Simulation summary

Task: estimate the GW (G₀W₀@r²SCAN) result for sulfur at the oxygen position (4-fold site) in post-perovskite MgGeO3 (1 out of 18).
Answer: calculated largest energy gap near the Fermi level 3.728 eV and calculated gap between the highest occupied and lowest unoccupied levels 3.728 eV
Experiment gives undoped MgGeO3 (Pbca) an optical gap of 5.68 eV (polycrystal, 295 K, diffuse reflectance).

Q: What does PBEsol give for Ge5Si7 [Pm]?
A: The calculated largest energy gap near the Fermi level is 0.247 eV and the calculated gap between the highest occupied and lowest unoccupied levels is 0.247 eV.

Task: estimate the r2SCAN result for mercury at the zinc position in lithium niobate-type ZnGeO3 (1 out of 14).
Answer: calculated largest energy gap near the Fermi level 2.268 eV and calculated gap between the highest occupied and lowest unoccupied levels 2.268 eV

Q: What does HSE06 give for tellurium at the arsenic position in Ba2MgAs2 [Ibam] (1 out of 12)?
A: The calculated largest energy gap near the Fermi level is 1.305 eV and the calculated gap between the highest occupied and lowest unoccupied levels is 0.000 eV.

Q: What does HSEsol+SOC give for arsenic at the antimony position in InGaPSb [P3m1] (1 out of 9)?
A: The calculated largest energy gap near the Fermi level is 0.540 eV and the calculated gap between the highest occupied and lowest unoccupied levels is 0.540 eV.

Task: estimate the SCAN+rVV10 result for a neutral Se vacancy (site 4 of 6) in Ag3In2GaSe6 [C2] (24-atom cell).
Answer: calculated largest energy gap near the Fermi level 0.993 eV and calculated gap between the highest occupied and lowest unoccupied levels 0.993 eV

Task: estimate the DD-PBE0 result for a neutral Se-on-S antisite in Ga4Se3S [Pmn21] (32-atom cell).
Answer: calculated largest energy gap near the Fermi level 2.024 eV and calculated gap between the highest occupied and lowest unoccupied levels 2.024 eV

Task: estimate the r²SCAN+rVV10 result for palladium at the mercury position in cinnabar-type HgO (1 out of 12).
Answer: calculated largest energy gap near the Fermi level 0.649 eV and calculated gap between the highest occupied and lowest unoccupied levels 0.649 eV
Experiment gives undoped HgO (Pnma) a band gap of 2.15 eV (300 K).

Task: estimate the SG4 result for HfSnS2Se2 [P3m1].
Answer: calculated largest energy gap near the Fermi level 0.478 eV and calculated gap between the highest occupied and lowest unoccupied levels 0.478 eV

Q: What does DSH give for a neutral Hf vacancy in HfTiSi2O8 [C222] (48-atom cell) (remark: doubtful)?
A: The calculated largest energy gap near the Fermi level is 3.318 eV.

Task: estimate the HSE06 result for a neutral Cd vacancy in MgCdTe2 [Pmn21] (32-atom cell) (remark: doubtful: the cells may be in different spin or electronic states, so their differences needn't come from the stated change).
Answer: calculated largest energy gap near the Fermi level 2.216 eV

Q: What does HSE06 give for a neutral vacancy on the arsenic sublattice (site 4 of 5) in In5Al3P3As5 [Pm] (calculated in a cell of 32 atoms) (remark: doubtful: the run may have ended in a false, metastable or unconverged electronic or spin state)?
A: The calculated largest energy gap near the Fermi level is 0.480 eV, the calculated gap between the highest occupied and lowest unoccupied levels is 0.000 eV, the total magnetic moment per cell is 0.250 Bohr magnetons and the largest on-site spin moment is 0.026 Bohr magnetons.

Q: What does r²SCAN+D3(BJ) give for silicon at the arsenic position in Li4BaAs2 [R-3m] (1 out of 14) (remark: doubtful: the moment doesn't fit the electron count, so bands are partly filled on this k-mesh)?
A: The calculated largest energy gap near the Fermi level is 0.715 eV and the calculated gap between the highest occupied and lowest unoccupied levels is 0.000 eV.

Q: What does HSE06 give for a neutral vacancy on the nitrogen sublattice (next to 3 Al and 1 Ga) in GaAl6BN8 [F-43m] (calculated in a cell of 32 atoms) (remark: doubtful: the moment doesn't fit the electron count, so bands are partly filled on this k-mesh)?
A: The calculated largest energy gap near the Fermi level is 2.749 eV, the calculated gap between the highest occupied and lowest unoccupied levels is 0.000 eV, the total magnetic moment per cell is 0.500 Bohr magnetons and the largest on-site spin moment is 0.068 Bohr magnetons.

Task: estimate the HSE06+D3(BJ) result for Ag substituting for Zr in ZrS3 [P21/m] (12.5% Ag) (remark: doubtful).
Answer: calculated largest energy gap near the Fermi level 0.556 eV
In the lab, undoped ZrS3 (ZrSe3 type, P21/m) shows an optical gap of 2.08 eV (single crystal, indirect exciton gap, E perpendicular to b, optical absorption).

Task: estimate the r²SCANh result for a neutral Ni vacancy (site 1 of 2) in LiNi2IO6 [R3] (40-atom cell).
Answer: calculated largest energy gap near the Fermi level 2.067 eV, calculated gap between the highest occupied and lowest unoccupied levels 0.000 eV, total magnetic moment per cell 0.000 Bohr magnetons and largest on-site spin moment 1.738 Bohr magnetons